Computed values

[LDA] rhombohedral ordered Cd0.5Zn0.5Te [R3m], +2% biaxial strain in the (0001) plane, other dimensions held: lowest optical phonon at the zone centre (negative if imaginary) = 36.59 cm⁻¹
[rVV10] tetragonal CdSrPF [P4/nmm]: density = 5.047 g/cm³, mean distance to the nearest neighbour = 2.622 Å, lattice constant a = 4.253 Å, lattice constant c = 9.093 Å, mean distance from the Sr site to its 4 nearest neighbours = 2.510 Å
[PBE] ZrMoO5 [Pm], +1% biaxial strain in the (010) plane: calculated smallest direct gap = 1.494 eV
[r²SCAN] monoclinic VFe3Cd3O8 [C2/m]: magnetic moment = 0.19 μB/atom
[rev-vdW-DF2] rhombohedral PbSi4C3Ge2 [R3m], at 2 GPa: density of states within about 0.2 eV of the Fermi level = 0.193 states/eV per atom
[PBEsol] tetragonal GeBiSbTe4 [I-4m2]: formation energy = -0.02 eV/atom
[GFN1-xTB (tight binding)] cubic gallium monoarsenide, +6.75% shear strain between [110] and [001]: lowest optical phonon at the zone centre (negative if imaginary) = 199.6 cm⁻¹
[PBE] cubic AgPtMnGe [F-43m]: magnetic moment = 1.04 μB/atom
[PET-OMat-S (machine-learned potential)] tetragonal AlIn2Sb3 [I-4m2], +0.5% biaxial strain in the (001) plane: energy relative to the unstrained cell = 0.282 meV/atom, mean in-plane stress, positive in tension = 0.262 GPa
[PBE] orthorhombic CuKH2O2 [Amm2], at 6 GPa: lattice constant a = 3.246 Å, lattice constant b = 3.197 Å, lattice constant c = 12.40 Å, density = 3.528 g/cm³, mean distance to the nearest neighbour = 1.442 Å, mean distance from the Cu site to its 10 nearest neighbours = 2.343 Å
[HSE06@PBE] orthorhombic GeSi2O6 [C222], +1.6% biaxial strain in the (001) plane: calculated smallest direct gap = 6.640 eV
[PBE] monoclinic ordered Ge0.125Si0.875 [Cm], started as P1 (remark: doubtful: it includes the strain energy of another functional's geometry): formation energy = 0.01 eV/atom
[LDA] tetragonal GaBP2 [P-4m2]: elastic constant C44 = 100.8 GPa, Poisson's ratio (Hill average) = 0.225, Vickers hardness (empirical estimate) = 12.66 GPa, longitudinal speed of sound in a polycrystal = 7.828 km/s, transverse speed of sound in a polycrystal = 4.666 km/s, elastic Debye temperature = 618.6 K
[LAK] GeSb2S4 [R3m], -0.5% uniaxial strain along [0001]: calculated band gap = 0.40 eV
[r²SCAN] Ag2H6SeSO10 [P1]: volume = 11.6 Å³/atom
[r²SCAN] tetragonal Al7NiPt2Ru4 [P4mm], at 6 GPa: density of states within about 0.4 eV of the Fermi level = 0.404 states/eV per atom
[PBE] VNbC2 [P4/mmm], on the lattice of TaNbC2: elastic constant C13 = 84.82 GPa, elastic constant C33 = 416.6 GPa, elastic constant C44 = 154.9 GPa, Poisson's ratio (Hill average) = 0.183, longitudinal speed of sound in a polycrystal = 8.132 km/s, transverse speed of sound in a polycrystal = 5.066 km/s
[PBE+D3(BJ)] orthorhombic bismuth sulphide [Pnma], +1% uniaxial strain along [010]: volume = 24.3 Å³/atom [lab value: unstrained Bi2S3 (Pnma): volume 24.91 Å³/atom (diffraction)]
[GFN1-xTB (tight binding)] hexagonal Rh9Mo [P-6m2]: volume = 14.9 Å³/atom
[vdW-DF-C09] monoclinic PSeS [C2/m]: electron effective mass = 0.20 m_e
[r²SCAN] zinc blende gallium bismide: density of states within about 0.2 eV of the Fermi level = 0.064 states/eV per atom
[LDA] cubic FeCo3 [Pm-3m]: magnetic moment = 1.77 μB/atom
[PBE] monoclinic Sc4Y3N7 [C2/m], C2/m order with 52% unlike pairs: energy relative to the C2/m order with 48% unlike pairs = 8.471 meV/atom
[LDA] tetragonal PbBi2Ca [P4/mmm], +1% uniaxial strain along [100]: density of states within about 0.2 eV of the Fermi level = 0.581 states/eV per atom, mean Fermi velocity = 6.848 10⁵ m/s, energy relative to the unstrained cell = 0.058 meV/atom, uniaxial stress, positive in tension = 0.160 GPa